Calculated properties

formula & symmetry & case & method & result & experiment \\
\hline
Ni2B & Fm-3m & - & r2SCAN meta-GGA & magnetic moment per atom 0.00 μB/atom & - \\
Hf$_{3}$NdS$_{6}$ & Cmcm, No. 63 & (011) slab & r2SCAN+rVV10 & surface energy γ 0.82 J/m² & - \\
silicon disulfide & I4$_{1}$22, No. 98 & - & HSE06 hybrid DFT & calculated electronic band gap 3.60 eV & - \\
NH$_{8}$In$_{8}$PI$_{10}$ & Pm, No. 6 & - & r2SCAN+rVV10 & shear modulus G 7 GPa; Young modulus 18 GPa & - \\
BeTaB & P6$_{3}$/mmc, No. 194 & - & phonons alone in r2SCAN, at 300 K & electronic mean free path ℓ at T = 300 K calculated with r²SCAN 41.7 nm & - \\
IrGeP & Pmn2$_{1}$, No. 31 & temperature: 300 & Boltzmann equation in the hybrid HSE06 & Tr(κ$_{ph}$)/3 at 300 K at the HSE06 level 34.8 W m⁻¹ K⁻¹; lowest principal lattice thermal conductivity (LTC) at 300 K from an HSE06 phonon BTE calculation 30.69 W m⁻¹ K⁻¹; highest-to-lowest directional ratio of lattice thermal conductivity κ$_{l}$ at 300 K obtained by solving the BTE with HSE06 1.21; average phonon linewidth as a percentage of frequency at 300 K from a BTE calculation at the HSE06 level 0.42 %; relative weight of the Wigner coherence term in κ$_{lat}$ at 300 K (BTE with the HSE06 hybrid functional) 0.10 % & - \\
PbSr$_{2}$ & P6$_{3}$/mmc, No. 194 & - & r2SCAN meta-GGA & average volume per atom 37.2 A^3/atom & PbSr2 (Pnma): volume 38.47 Å³/atom (diffraction) \\
SnTi$_{2}$O$_{6}$ & P$\bar{3}$1m, No. 162 & - & r2SCAN meta-GGA & mass per unit volume 5.33 g/cc; energy above the lowest-energy combination of other phases 45 meV/atom; cohesive energy 6.09 eV atom⁻¹ & - \\
Lu2Mn2O7 & Fd-3m & - & r2SCAN+U & maximum on-site magnetic moment 2.69 μB; volume magnetization μ$_{0M}$ 0.59 T; E(lowest non-FM order) − E(FM) 5 meV per magnetic atom & saturation moment per atom 0.4727 μB (powder, 5 K, magnetization versus field) \\
Nd$_{3}$CaTe$_{4}$ & Pm$\bar{3}$m, No. 221 & - & r2SCAN meta-GGA & mass per unit volume 6.35 g/cc; energy above the lowest-energy combination of other phases 17 meV/atom; electronic DOS g(E$_{F}$) 0.49 per eV per atom & - \\
Cs$_{3}$TaO$_{4}$ & P6$_{3}$mc & - & PBE0 & average volume per atom 28.0 A^3/atom & - \\
Tl2TeO6 & P321 & temperature: 300, grain: 50 & Boltzmann equation in PET-MAD, on a structure that the potential relaxed and DFT didn't & relative coherence contribution to the lattice thermal conductivity at 300 K (BTE, machine-learned potential) 13.05 %; fractional four-phonon scattering rate Γ$_{4}$/Γ$_{tot}$ of heat-carrying phonons at 300 K from the Boltzmann transport equation (BTE) using an ML interatomic potential 5.0 %; MLIP-BTE mean free path Λ$_{50}$ at 50% thermal conductivity accumulation at 300 K 31.9 nm; 300 K lattice thermal conductivity (LTC) along a from the Peierls–Boltzmann equation using a machine-learned potential 2.46 W m⁻¹ K⁻¹; MLIP-BTE κ$_{l}$ ∥ b at 300 K 2.46 W m⁻¹ K⁻¹; lattice contribution to the c-axis thermal conductivity at 300 K from Boltzmann transport theory with a machine learning potential (MLP) 2.87 W m⁻¹ K⁻¹ & - \\
Hg$_{4}$Pt & Im$\bar{3}$m, No. 229 & (110) slab, another cut of the same face & r2SCAN meta-GGA & surface energy γ 0.71 J/m² & - \\
Ta$_{2}$SrN$_{4}$ & P6$_{3}$, No. 173 & - & Meep, on r2SCAN with the gap of HSE06 & extinction ratio of the wire grid at 193 nm 50.5 dB; WGP transmittance at 193 nm 27 % & - \\
LiZnInWN4 & Pc & - & HSE06 hybrid DFT & calculated direct gap E$_{g}$^dir 3.87 eV; mass per unit volume 6.75 g/cc; energy above the lowest-energy combination of other phases 41 meV/atom & - \\
NbHfZn$_{3}$N$_{5}$ & P2$_{1}$, No. 4 & - & r2SCAN meta-GGA & shear modulus G 56 GPa; Young modulus 149 GPa & - \\